Simulation summary

crystal & space group & system & functional & remark & result & experiment \\
\hline
V2Rh3(010) surface & Immm & 5.4 Å film & DFT (PBEsol) & - & work function 4.64 eV & - \\
Sc4CNO2 & I4/mmm & - & vdW-DF-C09 & - & density of states within about 0.2 eV of the Fermi level 0.188 states/eV per atom & - \\
Fe5Co6Ge & Immm & - & PET-OMat-S (machine-learned potential) & - & shear modulus (Hill average) 75.02 GPa; Young's modulus (Hill average) 196.5 GPa; highest zone-centre vibration of the computed cell 278.1 cm⁻¹; Poisson's ratio (Hill average) 0.310; longitudinal speed of sound in a polycrystal 5.687 km/s; transverse speed of sound in a polycrystal 2.986 km/s & - \\
Pd5SnGe & P4/mmm & neutral Sn vacancy, 28-atom cell, from the pure elements & BEEF-vdW & doubtful: it includes the strain energy of another functional's geometry & formation energy 2.77 eV & - \\
CrGa2AlO6 & R3 & neutral vacancy on the Ga sublattice (site 1 of 2), 40-atom cell, from the pure elements & r²SCAN+rVV10 & - & formation energy 6.02 eV & - \\
BaAgCrTe3 & P21/m & Rb substituting for Ba, 1 in 4 & r²SCANh & doubtful: the moment doesn't fit the electron count, so bands are partly filled on this k-mesh & calculated widest gap near the Fermi level 0.292 eV; calculated gap between filled and empty levels 0.000 eV; net spin moment of the cell 11.5 μB; largest spin moment on one atom 3.507 μB & - \\
WO3 & Pbcm & V substituting for W, 1 in 8 & DFT (PBEsol) & doubtful: the moment doesn't fit the electron count, so bands are partly filled on this k-mesh & net spin moment of the cell 0.664 μB; largest spin moment on one atom 0.057 μB & - \\
L10 CoNi & - & neutral Co-on-Ni antisite defect, 32-atom cell, Co-rich & MACE-MPA-0 (machine-learned potential) & - & formation energy 0.00 eV & - \\
tellurium dioxide & Pmc2_1 & - & HSE06+D3 & - & median energy of the optical transitions 8.117 eV & - \\
Fe5Rh & - & film with its surfaces parallel to the (100) planes, about 13 Å thick, with Cu for the outermost Fe & HSE06 hybrid DFT & - & magnetic moment 1.95 μB/atom & - \\
Ta2Co & I4/mcm & Ir on the Co site, 1 in 8 & DFT-LDA & - & density of states within about 0.4 eV of the Fermi level 0.929 states/eV per atom & - \\
SnAu & - & film with its surfaces parallel to the (110) planes, about 15 Å thick, with Bi for the outermost Sn & HSE06 hybrid DFT & - & density of states within about 0.2 eV of the Fermi level 0.363 states/eV per atom & - \\
nickel & - & neutral Ni self-interstitial, 27-atom cell, from the pure elements & MEAM (force field) & - & formation energy 7.14 eV & - \\
ordered Cd0.4Zn0.6S0.4Te0.6 & Cm & In on the Cd site (next to 4 Te), 1 in 6 & SevenNet-0 (machine-learned potential) & - & substitution energy 0.01 eV & - \\
ScZr2Co & Pnma & - & r²SCAN+rVV10 & - & density of states within about 0.4 eV of the Fermi level 1.029 states/eV per atom & - \\
kagome-staircase nickel orthovanadate & - & Pt on the vanadium site, 1 in 4 & HLE16 & - & net spin moment of the cell 10.99 μB; largest spin moment on one atom 1.417 μB & - \\
RhBi2 & P-1 & neutral O interstitial, 24-atom cell, Bi-rich & DFT (PBEsol) & - & formation energy -0.52 eV & - \\
NbSi2C3 & Cm & - & r2SCAN meta-GGA & - & density of states within about 0.4 eV of the Fermi level 0.367 states/eV per atom & - \\
Sc5Si3 & P63/mcm & Zr substituting for Sc (8-fold site), 1 in 30 & MS1 & doubtful: it includes the strain energy of another functional's geometry & substitution energy 0.13 eV & - \\
TiNbWAl(110) surface & P4mm & 11.5 Å film & DFT-LDA & doubtful: it includes the strain energy of another functional's geometry & surface energy 2.51 J/m2 & - \\
chalcopyrite silver gallium selenide & - & - & HSE06 hybrid DFT & - & calculated band gap 1.45 eV & band gap 1.7 eV (optical absorption edge) \\
Cu6BiAsS8 & F-43m & - & optB86b-vdW & doubtful: it includes the strain energy of another functional's geometry & formation energy -0.29 eV/atom & - \\
GeSi6C & R3m & P on the Ge site, 1 in 4 & HISS & - & density of states within about 0.4 eV of the Fermi level 0.087 states/eV per atom & - \\
Mg2WO5 & Cmcm & - & HSE06 hybrid DFT & - & calculated widest gap near the Fermi level 4.003 eV; calculated gap between filled and empty levels 4.003 eV & - \\
Au4Cu3 & I4/mmm & neutral vacancy on the Cu sublattice (13-fold site), 35-atom cell & DFT (PBEsol) & - & density of states within about 0.4 eV of the Fermi level 0.305 states/eV per atom & - \\
MgLaCuGa2 & I-4m2 & Cd on the Mg site, 1 in 5 & r2SCAN meta-GGA & - & density of states within about 0.4 eV of the Fermi level 0.445 states/eV per atom & - \\
ScZrPtPd & F-43m & - & PET-OMAD-S (machine-learned potential) & - & shear modulus (Hill average) 25.62 GPa; Young's modulus (Hill average) 72.55 GPa; elastic constant C11 166.8 GPa; elastic constant C12 132.1 GPa; elastic constant C44 33.25 GPa; Poisson's ratio (Hill average) 0.416 & - \\
MgRh3In2 & Cmmm & - & DFT (PBEsol) & - & volume 15.7 Å³/atom & - \\
Rb2LiRhBr6 & P-3m1 & - & DFT (PBEsol) & - & volume 29.3 Å³/atom & - \\
BeCdHgS3 & P3m1 & - & r2SCAN meta-GGA & - & electron effective mass 0.16 m_e & - \\
NaFeO2 & Pc & Cl substituting for O (site 2 of 2), 1 in 16 & HSE06 hybrid DFT & - & lattice constant a 5.872 Å; lattice constant b 7.113 Å; lattice constant c 5.471 Å; change in volume per atom 4.713 % & - \\
PdCu8(100) surface & I4/mmm & 7.6 Å film & r2SCAN meta-GGA & - & density of states within about 0.2 eV of the Fermi level 0.344 states/eV per atom & - \\